Computed values

## VZrTi2Si8 in Amm2
GGA-PBEsol results
average volume per atom: 14.2 A^3/atom

## GeSi3 in R3m
LDA results
average volume per atom: 20.1 A^3/atom

## ZrTaNb2N4 in P-6m2
AM05 results
N(E) within ~0.2 eV of EF: 0.223 states/eV per atom

## O4SiZr in P4/nbm
WC results
remark: doubtful
electron effective mass m*: 1.89 m_e

## HfO8TiZr2 in I-42m, under uniaxial strain of +1% in the [110] direction
GGA-PBEsol results
reciprocal of the direction-averaged inverse hole effective mass: 1.604 m_e
ΔE vs. the undeformed cell: -0.080 meV/atom
stress along the uniaxial loading direction (positive for tension): -0.136 GPa

## CdI2, freestanding sheet
GGA-PBEsol results
CBM depth below vacuum: 3.83 eV

## GeBiInTe4, sheet
rev-vdW-DF2 results
N(E) within ~0.2 eV of EF: 0.316 states/eV per atom

## AlCrN3W in R32
SevenNet-l3i5 (machine-learned potential) results
lowest optical phonon frequency at Γ (imaginary shown as negative): -79.40 cm^-1

## Rh2TiW in P4/mmm, (001) plane strained biaxially by +0.8%
GGA-PBEsol results
N(E) within ~0.2 eV of EF: 0.882 states/eV per atom
mean Fermi velocity ⟨vF⟩: 3.777 10⁵ m/s
ΔE vs. the undeformed cell: 2.174 meV/atom
mean in-plane normal stress in the tension-positive convention: 3.178 GPa

## CdP4 in P21/c, under uniaxial strain of +2.25% in the [001] direction
GGA-PBEsol results
maximum first-shell bond length around phosphorus: 2.285 Å
mean lateral strain ε_lat: -0.646 %

## CuFe6Sn4 in R-3m
GGA-PBEsol results
net spin moment: 1.13 μB per atom

## Ba2FeO6Ta in P4/mmm, under 12 GPa
HSE results
net spin moment: 0.50 μB per atom

## GaInLaPd in Cmmm, lattice parameters set to LaNiInGa values
GGA-PBEsol results
calculated bandgap energy: 0.00 eV

## half-Heusler PdSbSc in F-43m, (110) plane strained biaxially by +2.25%
HSEsol results
calculated bandgap energy: 0.26 eV
experimental value: unstrained PdSbSc (F-43m): band gap 0.23 eV

## fluorite TiO2 in Fm-3m
GGA-PBEsol results
electron effective mass m*: 0.68 m_e
experimental value: TiO2 (anatase, I41/amd): electron mass 1 m_e (approximate)

## rocksalt BiSc in Fm-3m, +1% [111] uniaxial strain, lateral dimensions fixed
GGA-PBEsol results
calculated bandgap energy: 0.00 eV